Q: What does r2SCAN meta-GGA give for ordered Sn<sub>0.125</sub>Ge<sub>0.125</sub>Si<sub>0.75</sub> (Amm2) (+1.6% uniaxial strain along [010])?
A: The atomic volume is 22.2 A^3/atom.

Q: What does r2SCAN meta-GGA give for Ge<sub>2</sub>Sc<sub>2</sub>SeTe<sub>4</sub> (Cm)?
A: The average distance from the Sc site to its 6 nearest neighbors is 2.911 angstrom.

Q: What does r2SCAN meta-GGA give for KCu4In6 (P-6m2)?
A: The formation enthalpy is -0.05 eV per atom.

Q: What does GFN1-xTB (tight binding) give for wurtzite InP (P63mc) (+2% uniaxial strain along [0001])?
A: The atomic volume is 27.0 A^3/atom.
Measurements on unstrained InP (F-43m) find a volume of 25.03 Å³/atom (diffraction).